Computed values

## TaCo2Al3 [P4/mmm]
mBEEF results
heat of formation: -0.55 eV/atom

## Li2MnCl4 [I-4], parallel spin alignment
PBEsol+U results
volume per atom: 23.6 Å³/atom

## C29H23OP [Cc], at 1 GPa
LDA results
volume per atom: 8.9 Å³/atom
measured: C29H23OP (Cc) at ambient pressure: volume = 10.57 Å³/atom (273 K, diffraction)

## Bi2SiN2O2 [P-3m1]
r2SCAN results
crystal density: 7.069 g/cc
average nearest-neighbor distance: 2.004 Å
lattice parameter along the a axis: 3.896 Å
c: 9.045 Å
average Si-site bond length (2 nearest neighbors): 1.599 Å

## AlAsSiS [P3m1]
LDA results
threshold energy for strong absorption (10 per micrometer): 2.439 eV
power reflection coefficient at 589 nm: 32.22 %
refractive index at 589 nm: 3.610
imaginary refractive index (589 nm): 0.227
refractive index at 193 nm: 1.606
imaginary refractive index (193 nm): 3.057

## C28F14O6 [P21/c]
rVV10 results
crystal density: 2.046 g/cc
average nearest-neighbor distance: 1.334 Å
lattice parameter along the a axis: 7.046 Å
lattice parameter b: 8.459 Å
c: 19.25 Å
lattice angle β of the conventional cell: 98.98 degrees

## ZrRuSi [P-62m], +1.5% uniaxial strain parallel to [11-20]
r2SCAN results
refractive index at 193 nm: 1.836
imaginary refractive index (193 nm): 1.800

## Ge2Sb2Se5 [Cm], +0.5% uniaxial strain parallel to [100]
r2SCAN results
remark: doubtful: the cells may differ in a second way, such as a distortion that only some of them made, so their differences needn't come from the stated change
volume per atom: 26.5 Å³/atom

## Mg3MnO4 [Cmmm], in the unit cell of Mg3CuO4
HISS results
largest local spin magnetic moment μ_spin: 4.348 Bohr magnetons

## VNiGe [P-6m2]
PBEsol results
heat of formation: -0.32 eV/atom

## In3ScO6 [R-3], applied [11-20]–[0001] shear of +3.6%
PET-OMat-S (machine-learned potential) results
strain-induced change in total energy: 3.299 meV atom⁻¹
shear stress: 2.196 GPa

## Au5AsS4 [P-1]
PET-OMat-S (machine-learned potential) results
remark: doubtful: it relaxed to a cell whose proportions differ from the given one's by over 8%
lowest zone-centre optic mode frequency (negative when imaginary): -62.53 1/cm

## CoPt [P-3m1], under biaxial strain of +1% in the (0001) plane, other dimensions fixed
PBEsol results
mean biaxial stress (tension positive): 5.957 GPa

## La2Mo2C3 [C2/m], under biaxial strain of +3% in the (100) plane, other dimensions fixed
r2SCAN results
average nearest-neighbor distance: 2.247 Å
shortest La–neighbor distance in the first coordination shell: 2.613 Å
maximum distance from La to its first-shell neighbors: 2.860 Å

## PbSn4HgSe6 [P2/m], +1% biaxial strain in the (010) plane
MACE-MPA-0 (machine-learned potential) results
strain-induced change in total energy: 1.022 meV atom⁻¹
mean biaxial stress (tension positive): 0.595 GPa

## HgCu5 [P4/mmm]
r2SCAN results
heat of formation: 0.10 eV/atom